First-principles data

β-silicon nitride (uniaxial [0001] strain of +3%) was studied in PET-OMat-S (machine-learned potential), where its volume equals 10.8 Å³/atom. Experimentally, unstrained Si3N4 (P63/m) has a volume of 10.39 Å³/atom (150 K, diffraction). Within GGA-PBE, ordered Ta0.8Nb0.2C (I4/mmm) (at 8 GPa) is found to have a volume of 10.9 Å³/atom. Al3AsSb2 (P3m1) (+3% biaxial strain parallel to (11-20)) was studied in PET-MAD-S 1.6+D3(BJ) (machine-learned potential), where its volume equals 28.0 Å³/atom. Zr3N (R-3c) (-1.5% biaxial strain parallel to (0001)) was studied in r²SCAN, where its volume equals 17.9 Å³/atom. Within LDA+U, BaPbSn2O6 (P4/mmm) is found to have a volume of 13.5 Å³/atom. Nb3WO8 (Immm) was studied in SCAN, where its volume equals 11.8 Å³/atom. Zn3S2Se (P3m1) (-1.2% biaxial strain in the (11-20) plane) was studied in PET-MAD-S 1.6 (machine-learned potential), where its volume equals 20.3 Å³/atom. MgCuZn2 (Fm-3m) was studied in PET-OMat-S (machine-learned potential), where its volume equals 14.8 Å³/atom. bcc copper was studied in PBE+D3(BJ), where its volume equals 11.4 Å³/atom. As measured, Cu (Fm-3m) has a volume of 11.81 Å³/atom (diffraction). WMo (Cmme) (+1.6% biaxial strain in the (001) plane) was studied in GGA-PBEsol, where its volume equals 15.8 Å³/atom. Ba2CaWO6 (I4/m) (-1.2% biaxial strain in the (110) plane) was studied in GGA-PBE, where its volume equals 14.9 Å³/atom. In experiments on unstrained Ba2CaWO6 (I4/m), the volume is 14.81 Å³/atom (diffraction). Within GGA-PBE, ordered Ta0.75Nb0.25Ru (I4/mmm) (at 12 GPa) is found to have a volume of 15.3 Å³/atom. alpha-quartz SiO2 (P3221) (-0.75% biaxial strain in the (11-20) plane) was studied in non-SCC DFTB (tight binding), where its volume equals 12.1 Å³/atom. Experiment gives unstrained SiO2 (P3221) a volume of 12.56 Å³/atom (diffraction). Within PET-OMat-S (machine-learned potential), In2AlSbAs2 (I-4m2) (-1% biaxial strain parallel to (001)) is found to have a volume of 29.2 Å³/atom. Ti3NiSi4 (Pm) was studied in GGA-PBEsol, where its volume equals 13.7 Å³/atom. PtNi3Si4 (R3) (-1.5% biaxial strain in the (0001) plane) was studied in GGA-PBE, where its volume equals 12.3 Å³/atom. Within GGA-PBE, MgZnO2 (R-3m) (R-3m order with 38% unlike pairs) is found to have a volume of 9.9 Å³/atom. Within r²SCAN, Ta3Ti2C5 (C2/m) is found to have a volume of 10.8 Å³/atom. Within PET-OMAD-S (machine-learned potential), Zr3CN2 (C2/m) (C2/m configuration, 50% heteroatomic pairs) is found to have a volume of 12.1 Å³/atom. gold (Au) (Fm-3m) (at 4 GPa) was studied in EAM (force field), where its volume equals 16.6 Å³/atom. In experiments on Au (Fm-3m) at ambient pressure, the volume is 16.88 Å³/atom (293 K, diffraction). Within GGA-PBEsol, NiTi2 (Fm-3m) is found to have a volume of 16.0 Å³/atom. As measured, NiTi2 (Fd-3m) has a volume of 14.94 Å³/atom (diffraction). Within GGA-PBE, YbMg2SbBi (P3m1) (uniaxial [0001] strain of -2.25%) is found to have a volume of 29.0 Å³/atom. Ta2NbN3 (P-6m2) (uniaxial [1-100] strain of +0.8%) was studied in MACE-MPA-0 (machine-learned potential), where its volume equals 10.9 Å³/atom. Mn3Co3AsSbP (P-6) (at 5 GPa) was studied in PET-OMat-S (machine-learned potential), where its volume equals 12.8 Å³/atom. Within PBE+D3(BJ), NaMgHI2 (P2/m) is found to have a volume of 25.6 Å³/atom. ordered Cd0.5Zn0.5O (P3m1) was studied in PBE+D3, where its volume equals 14.4 Å³/atom. Within WC, ordered HfGe0.5Si0.5O4 (I-4) is found to have a volume of 10.0 Å³/atom. MgHf2O5 (Cmcm) was studied in r²SCAN, where its volume equals 13.1 Å³/atom. Ba2ScTaO6 (P4/mmm) was studied in GGA-PBEsol, where its volume equals 13.8 Å³/atom. Within Tersoff (force field), zinc-blende SiGe (F-43m) (-1.2% biaxial strain in the (110) plane) is found to have a volume of 20.9 Å³/atom. Within GGA-PBE, In3GaP3Bi (Pmm2) is found to have a volume of 28.0 Å³/atom. Within SevenNet-0 (machine-learned potential), FePt3 (P4/mmm) is found to have a volume of 14.6 Å³/atom. As measured, FePt3 (Pm-3m) has a volume of 14.42 Å³/atom (diffraction).